First-principles data

Crystal, Symmetry, System, Method, Result, expt.
Pt3Sc, "Pm-3m, No. 221", cell parameters taken from GdPt3, MACE-MPA-0 (machine-learned potential), polycrystalline shear modulus in the Voigt-Reuss-Hill approximation 58.48 GPa; E_Hill 151.3 GPa; elastic tensor component C11 184.2 GPa; elastic tensor component C12 90.67 GPa; elastic tensor component C44 67.90 GPa; Poisson's ratio (Voigt–Reuss–Hill average) 0.293, -
ordered AlP0.6As0.4, "Imm2, No. 44", -, PET-OMAD-S+D3(BJ) (machine-learned potential), polycrystalline shear modulus in the Voigt-Reuss-Hill approximation 39.53 GPa; E_Hill 102.0 GPa; Poisson's ratio (Voigt–Reuss–Hill average) 0.290; Vickers hardness (empirical model) 5.969 GPa; polycrystalline P-wave velocity 6.666 km s⁻¹; v_t (polycrystal) 3.623 km s⁻¹, -
rhombohedral bismuth, -, -, MACE-MPA-0 (machine-learned potential), polycrystalline shear modulus in the Voigt-Reuss-Hill approximation 6.93 GPa; E_Hill 19.35 GPa; elastic tensor component C11 50.31 GPa; elastic tensor component C12 23.70 GPa; elastic tensor component C13 27.39 GPa; elastic tensor component C33 31.27 GPa, "shear modulus 12.2 GPa (polycrystal, cast block, average over directions, torsion), Young's modulus 31.7 GPa (298 K), C11 63.7 GPa (single crystal, 295 K), C12 24.7 GPa (301 K), C13 24.7 GPa (single crystal, ultrasonic pulse echo), C33 38.1 GPa (single crystal, 300 K)"
Ni2MgO3, "P-3m1, No. 164", -, rigid-ion Morse (force field), polycrystalline shear modulus in the Voigt-Reuss-Hill approximation 110.6 GPa; E_Hill 276.6 GPa; elastic tensor component C11 333.3 GPa; elastic tensor component C12 111.1 GPa; elastic tensor component C13 109.2 GPa; elastic tensor component C33 334.9 GPa, -
AuCrO2, "R-3m, No. 166", at 10 GPa, SevenNet-l3i5 (machine-learned potential), polycrystalline shear modulus in the Voigt-Reuss-Hill approximation 36.07 GPa; E_Hill 101.6 GPa; elastic tensor component C11 213.2 GPa; elastic tensor component C12 134.2 GPa; elastic tensor component C13 167.2 GPa; elastic tensor component C33 393.2 GPa, -
VTiC2, "Fd-3m, No. 227", -, SevenNet-l3i5 (machine-learned potential), polycrystalline shear modulus in the Voigt-Reuss-Hill approximation 157.1 GPa; E_Hill 392.9 GPa; maximum zone-centre phonon frequency ω_max of the modelled cell 753.1 cm^-1; energy per atom referenced to the R-3m atomic arrangement 3.154 meV atom⁻¹; Poisson's ratio (Voigt–Reuss–Hill average) 0.251; polycrystalline P-wave velocity 9.407 km s⁻¹, -
NbAsI, Cm, -, PET-OMat-S (machine-learned potential), polycrystalline shear modulus in the Voigt-Reuss-Hill approximation 16.29 GPa; E_Hill 40.71 GPa, -
Ga5BAs6, "P3m1, No. 156", -, r2SCAN, polycrystalline shear modulus in the Voigt-Reuss-Hill approximation 50.49 GPa; E_Hill 124.7 GPa; elastic tensor component C11 146.7 GPa; elastic tensor component C12 46.64 GPa; elastic tensor component C13 36.23 GPa, -